When LaNi12B6 (space group Cmc21) is calculated with r2SCAN+D4, the longitudinal sound speed c_l is 6.65 km/s, the shear sound velocity is 3.63 km/s and the θ_D is 558 K.

When ZnTm (space group Pm-3m) is calculated with vdW-DF2, the orientation-averaged shear modulus G is 27.1 GPa, the Young's modulus of a randomly oriented polycrystal is 70.4 GPa, the Poisson's ratio of a randomly oriented polycrystal is 0.296, the elastic constant C11 is 82.2 GPa, the elastic constant C12 is 45.4 GPa and the elastic constant C13 is 45.4 GPa. Measurements on it find a shear modulus of 38.1 GPa (single crystal, 300 K, Hill average of measured single-crystal elastic constants), a Young's modulus of 97 GPa (single crystal, 300 K, Hill average of measured single-crystal elastic constants), a Poisson's ratio of 0.27 (single crystal, 300 K, Hill average of measured single-crystal elastic constants), a C11 of 103.03 GPa (300 K) and a C12 of 55.23 GPa (300 K).

We ran revPBE on Mn5Si3O12 (space group Ia-3d) and found that its magnetic moment is 0.15 μB per atom.

We ran PBEsol+U, on the crystal relaxed again in that, with a U of 6.2 eV on Ni on rock-salt NiO and found that its highest Γ-point phonon frequency including LO-TO splitting is 569 1/cm and its ω_LO(Γ) is 569 1/cm. When it is measured, the zone-centre LO phonon is 577 cm⁻¹ (298 K, neutron scattering).